| crystal | symmetry | method | remark | magnetization M [μ_B/atom] | measured |
|---|---|---|---|---|---|
| YbNaS2 | No. 166 | revTPSS | - | 0.22 | saturation moment per atom 0.4 μB (in a saturating field, in the basal plane, high-field magnetization) |
| Fe4LaSb12 | No. 204 | LDA | - | 0.00 | - |
| VOCl | No. 59 | r2SCAN+D3 | in its own antiferromagnetic order | 0.00 | - |
| InGdBa2Se5 | No. 36 | PBEsol | in its own antiferromagnetic order | 0.00 | - |
| Na7Co2O6 | C2/c | RPBE | in its own antiferromagnetic order | 0.00 | - |
| B2 GaRu | No. 221 | r2SCAN+D4 | - | 0.00 | - |
| CuGd2O4 | No. 139 | HSE06 | in its own antiferromagnetic order | 0.00 | - |
| Mn2BaAs2 | No. 139 | r2SCAN | in its own antiferromagnetic order | 0.00 | - |
| L10 PtFe | - | HSE06+D3 | - | 1.82 | net moment 1.7 μB/atom |
| face-centered cubic Pt | - | optB86b-vdW | - | 0.00 | - |
| rock-salt UN | - | optB86b-vdW | - | 0.63 | - |
| UAs2 | P4/nmm | SCAN | in its own antiferromagnetic order | 0.00 | - |
| A-type Ce2O3 | - | r2SCAN+D4 | in its own antiferromagnetic order | 0.00 | - |
| LiEuPSe4 | Ama2 | vdW-DF-cx | in its own antiferromagnetic order | 0.00 | - |
| Ba2GdInTe5 | Cmc21 | LAK | in its own antiferromagnetic order | 0.00 | - |
| MnGa4 | Im-3m | PBE | in its own antiferromagnetic order | 0.00 | - |
| FeB-type LaSi | - | MS2 | - | 0.00 | - |
| IrSi3 | No. 186 | LDA | - | 0.00 | - |
| EuMnO3 | Pnma | vdW-DF-cx | - | 0.64 | - |
| Er | P63/mmc | r2SCAN+rVV10 | 4f moments left out | 0.59 | saturation moment per atom 9.1 μB |
| Ga3Co | No. 136 | HSEsol | - | 0.00 | - |
| gillespite (FeBaSi4O10) | - | BEEF-vdW | - | 0.25 | - |
| TaCl3 | No. 12 | revPBE+D3 | - | 0.00 | - |
| cubic VN | - | LAK | in its own antiferromagnetic order | 0.00 | - |
| α-Mn3O4 | - | r2SCAN+rVV10 | in its own antiferromagnetic order | 0.00 | saturation moment per atom 0.264 μB (body-centred tetragonal) |
| Rh2Si | No. 62 | rev-vdW-DF2 | - | 0.00 | - |
| pyrite-type NiS2 | - | r2SCAN+rVV10 | in its own antiferromagnetic order | 0.00 | - |
| rock-salt VO | No. 225 | HSEsol | in its own antiferromagnetic order | 0.00 | - |
| UO | No. 225 | r2SCAN+U | in its own antiferromagnetic order | 0.00 | - |
| Mo5Ge3 | P63/mcm | HSE06+D3 | in its own antiferromagnetic order | 0.00 | - |
| Cr2K3P3S12 | No. 14 | r2SCAN0 | it relaxed far from the starting structure; in its own antiferromagnetic order | 0.00 | - |
| alpha-MoMnO4 | No. 12 | r2SCAN0 | in its own antiferromagnetic order | 0.00 | - |